First-principles data

Task: estimate the PBEsol result for tetragonal Ba2PrRuO6 [P4/mmm] (uniaxial strain ε = +1.5% along [100]) (remark: doubtful: the run may have ended in a false, metastable or unconverged electronic or spin state).
Answer: magnetization M 0.13 μ_B/atom

Task: estimate the PET-OMat-S (machine-learned potential) result for tetragonal TiNbN [P4/nmm] (fixed ZrNbN cell).
Answer: polycrystalline shear modulus in the Voigt-Reuss-Hill approximation 56.49 GPa, modulus of elasticity (Hill average) 147.0 GPa, elastic constant C11 181.8 GPa, elastic constant C12 49.81 GPa, elastic constant C13 104.2 GPa and elastic constant C33 305.9 GPa

Q: What does HLE17 give for monoclinic Ca2HgO2I2 [C2/m]?
A: The computed bandgap is 2.80 eV.

In the lab, KLuS2 (R-3m) shows an optical gap of 4.03 eV (at room temperature, by photoluminescence excitation, on Eu-doped single-crystalline platelets).
Q: What does HSE03 give for hexagonal potassium lutetium sulfide [P6_3/mmc]?
A: The computed bandgap is 3.17 eV.

Task: estimate the optB88-vdW result for orthorhombic InCuO [Cmme].
Answer: average volume per atom 18.1 Å³/atom

Task: estimate the rVV10 result for monoclinic C20H12F2N4O4 [C2/c].
Answer: average volume per atom 9.9 Å³/atom

Q: What does HSE06 give for trigonal disodium hexafluoroiridate [P-31m] (under 2.5 GPa pressure)?
A: The computed bandgap is 2.05 eV.

Q: What does HSE06 give for InAl3N2P2 [P3m1] (remark: doubtful: it includes the strain energy of another functional's geometry)?
A: The E_form is -0.46 eV/atom.